Simulation summary

We ran DFT-r2SCAN on NbAg (P4/mmm) and found that its DOS near EF (about ±0.2 eV) is 0.963 states/eV per atom and its mean Fermi speed is 5.156 10⁵ m/s.

When rock-salt YS (Fm-3m) is calculated with PBEsol+SOC, the DOS near EF (about ±0.2 eV) is 0.454 states/eV per atom and the mean Fermi speed is 8.806 10⁵ m/s.

When Ru2GeSi (P4/mmm) (+2% biaxial strain in the (110) plane, other dimensions held) is calculated with DFT-PBEsol, the DOS near EF (about ±0.2 eV) is 0.184 states/eV per atom, the strain energy Es is 17.08 meV per atom and the average of the two in-plane principal stresses (tension taken as positive) is 10.14 GPa.

We ran DFT-PBEsol on ordered Sn0.6Ge0.3Si0.1 (R3m, no. 160) (+1.6% isotropic strain within the (0001) plane) and found that its DOS near EF (about ±0.2 eV) is 0.156 states/eV per atom.

We ran DFT-PBE on hcp Cu (P63/mmc) (+2% biaxial strain in the (0001) plane, other dimensions held) and found that its DOS near EF (about ±0.2 eV) is 0.330 states/eV per atom, its mean Fermi speed is 9.846 10⁵ m/s and its average of the two in-plane principal stresses (tension taken as positive) is 5.760 GPa.

We ran DFT-PBEsol on Zr3TaC4 (Pm-3m) and found that its DOS near EF (about ±0.2 eV) is 0.206 states/eV per atom.

When ordered Sn0.25Ge0.75 (P-4m2, no. 115) (+1% isotropic strain within the (100) plane) is calculated with DFT-PBE, the DOS near EF (about ±0.2 eV) is 0.074 states/eV per atom, the strain energy Es is 1.895 meV per atom and the average of the two in-plane principal stresses (tension taken as positive) is 1.093 GPa.

When LaZrCoAu (Amm2, no. 38) is calculated with PW91, the DOS near EF (about ±0.2 eV) is 0.879 states/eV per atom and the mean Fermi speed is 3.275 10⁵ m/s.

When TiW (Pm-3m) (+0.5% biaxial strain in the (001) plane) is calculated with revPBE, the DOS near EF (about ±0.2 eV) is 1.625 states/eV per atom and the mean Fermi speed is 4.558 10⁵ m/s.

We ran AM05 on Ag2PdPbO4 (I-4m2, no. 119) and found that its DOS near EF (about ±0.2 eV) is 0.438 states/eV per atom.

Experiment gives Ni (Fm-3m) an ordered moment of 0.6 μB (for Ni, reduced to saturation at 0 K). We ran revTPSS on Ni (Fm-3m) and found that its DOS near EF (about ±0.2 eV) is 1.461 states/eV per atom, its mean Fermi speed is 3.123 10⁵ m/s, its spin polarization around the Fermi energy is -77.64 % and its maximum atom-resolved spin moment is 0.678 μ_B.

We ran r²SCAN+rVV10 on TaSi4C5 (P3m1) (+1.5% biaxial strain in the (0001) plane, other dimensions held) and found that its DOS near EF (about ±0.2 eV) is 0.238 states/eV per atom.

When ordered Zr0.75Ti0.25N (P4/mmm, no. 123) is calculated with LDA (VWN), the DOS near EF (about ±0.2 eV) is 0.380 states/eV per atom.

We ran DFT-r2SCAN on TiNbMo2 (Imm2, no. 44) and found that its DOS near EF (about ±0.2 eV) is 0.821 states/eV per atom and its mean Fermi speed is 4.307 10⁵ m/s.

When TiTaGeSi3 (C2, no. 5) is calculated with DFT-PBE, the DOS near EF (about ±0.2 eV) is 0.278 states/eV per atom.

When LaCo2B2 (I4/mmm, no. 139) is calculated with DFT-PBE, the DOS near EF (about ±0.2 eV) is 0.428 states/eV per atom.